First-principles data

When tetragonal HfWO₅ (space group I4mm) is calculated with DFT-PBE, the mean atomic volume is 19.6 Å³/atom.
We ran DFT (LDA) on wurtzite indium phosphide and found that its mean atomic volume is 24.7 Å³/atom. In the lab, InP (F-43m) shows a volume of 25.27 Å³/atom (diffraction).
When hexagonal Li₆PBi (space group P6̄m2) (+1.5% biaxial strain in the (0001) plane) is calculated with DFT-PBE, the mean atomic volume is 18.5 Å³/atom.
We ran DFT-PBE on orthorhombic GeSi₂O₆ (space group C222) (-1.6% uniaxial strain along [100]) and found that its mean atomic volume is 14.8 Å³/atom.
When B20 NiSi (space group P213) is calculated with DFT-PBE, the mean atomic volume is 11.5 Å³/atom. As measured, NiSi (Pnma) has a volume of 12.09 Å³/atom (diffraction).
When trigonal ordered In₀.₅Ga₀.₂₅Al₀.₂₅N (space group P3m1) is calculated with PET-OMat-S (machine-learned potential), the mean atomic volume is 13.6 Å³/atom.
When rocksalt zirconium nitride (+0.75% biaxial strain in the (001) plane) is calculated with PET-MAD-S 1.6 (machine-learned potential), the mean atomic volume is 12.3 Å³/atom. Experiment gives unstrained ZrN (Fm-3m) a volume of 11.99 Å³/atom (diffraction).
We ran PET-OMAD-S (machine-learned potential) on orthorhombic Pb₂SnTiO₆ (space group Amm2) (+1% biaxial strain in the (001) plane) and found that its mean atomic volume is 13.2 Å³/atom.
We ran SevenNet-l3i5 (machine-learned potential) on In2Ga3Sb5 (space group R3m) and found that its mean atomic volume is 32.7 Å³/atom.
When orthorhombic ordered Ta₀.₅Nb₀.₅WSe₄ (space group Pmm2) is calculated with GFN1-xTB (tight binding), the mean atomic volume is 18.4 Å³/atom.
When orthorhombic ordered Na₀.₅Li₀.₅CuSe (space group Immm) (-2% biaxial strain in the (001) plane) is calculated with DFT-PBEsol, the mean atomic volume is 24.4 Å³/atom.
When tetragonal zinc indium selenide (space group I4̄) is calculated with PBE+D3(BJ), the mean atomic volume is 26.6 Å³/atom. In experiments on it, the volume is 26.60 Å³/atom (diffraction).
When Sn3S4Se2 (space group P3m1) (+3.6% biaxial strain in the (0001) plane) is calculated with MACE-MPA-0+D3(BJ) (machine-learned potential), the mean atomic volume is 24.6 Å³/atom.
When La2ScTiO6 (space group P4/mmm) (at 6 GPa) is calculated with SevenNet-0 (machine-learned potential), the mean atomic volume is 12.4 Å³/atom.
We ran rev-vdW-DF2 on rhombohedral GaBAsP (space group R3m) (+1.5% uniaxial strain along [1-100]) and found that its mean atomic volume is 17.3 Å³/atom.
We ran PET-OMat-S (machine-learned potential) on rhombohedral Ta₂WCo₉ (space group R3m) and found that its mean atomic volume is 11.8 Å³/atom.